Simulation summary

tetragonal KLaTiO$_{4}$ in P4/nmm, tetragonal by r2SCAN+rVV10 → volume per atom 14.0 A^3/atom; vs observed: volume 14.20 Å³/atom (298 K, diffraction)
hcp Co in P63/mmc, (0001) surface, 6.0 Å film by EAM (force field) → surface energy per unit area 2.42 J/m2; vs observed: Co (β (HCP), P63/mmc): mean surface energy 2.1 J/m²
(11$\bar{2}$0)-oriented rhombohedral RhF$_{3}$ surface in R$\bar{3}$c, rhombohedral, 9.8 Å film by PET-MAD-S 1.6 (machine-learned potential) → surface energy per unit area 1.38 J/m2
monoclinic HfTaSe$_{4}$ in C2/m, monoclinic, two-dimensional structure, 1 layer by optB88-vdW → density of states N(E) averaged over approximately E$_{F}$ ± 0.2 eV 0.375 states/eV per atom
MoC, (11$\bar{2}$0)-cut slab, about 7 Å thick, with Ge for the outermost C by r2SCAN meta-GGA → theoretical bandgap 0.00 eV
(11$\bar{2}$0)-oriented CuPt-ordered InGaSb$_{2}$ surface, 4.5 Å film by HSE06 hybrid DFT → CBM depth below vacuum 3.57 eV
Li3Mg2 in P-1, neutral Li-on-Mg antisite, 35-atom cell, Li-rich by DFT (PBE) → formation energy E$_{f}$ -0.08 eV
monoclinic Bi$_{2}$VAsO$_{8}$ in C2, monoclinic, neutral interstitial H (H$_\text{i}$), 24-atom cell by DFT (PBE) → greatest distance moved by any host atom 0.489 Å
SnGeBi3SbSe8, sheet by DFT (PBEsol) → formation energy from the elements -0.30 eV atom⁻¹
(001)-oriented beta-MoB surface, 7.7 Å film by DFT (PBEsol) → surface energy per unit area 3.83 J/m2
trigonal In$_{3}$GaSe$_{4}$ in P3m1, trigonal, neutral In vacancy defect (Vac$_\text{In}$) (site 1 of 3), 32-atom cell, from the pure elements by r2SCAN+D3(BJ) (remark: doubtful: it includes the strain energy of another functional's geometry) → formation energy E$_{f}$ 3.01 eV
ZrVTe3S5 in P1 by DFT (PBE) (remark: doubtful: this method may have relaxed the cell to another structure than the given one) → density of states N(E) averaged over approximately E$_{F}$ ± 0.4 eV 0.316 states/eV per atom, formation energy referenced to the P422 phases of ZrVTe$_{8}$ and ZrVS$_{8}$ -4.705 meV/atom
(11$\bar{2}$0)-oriented rhombohedral NaBiSSe surface in R3m, rhombohedral, 8.3 Å film by revPBE → CBM depth below vacuum 3.01 eV
6H-CdI$_{2}$ in P3m1, trigonal, two-dimensional structure, 2 layers by DFT-LDA → cleaving energy 0.13 J/m2
trigonal MgCd$_{2}$Zn$_{3}$O$_{6}$ in P3m1, trigonal, neutral Cd vacancy defect (Vac$_\text{Cd}$) (site 2 of 2), 36-atom cell, from the pure elements by DFT (PBE) → formation energy E$_{f}$ 4.46 eV
tetragonal Y$_{5}$Sc$_{3}$In$_{4}$N$_{12}$ in I$\bar{4}$m2, tetragonal by DFT (PBEsol) → directionally averaged hole effective mass (harmonic mean) 0.311 m₀, formation energy referenced to the P4/mmm phases of Sc$_{2}$InN$_{3}$ and Y$_{2}$InN$_{3}$ 25.87 meV/atom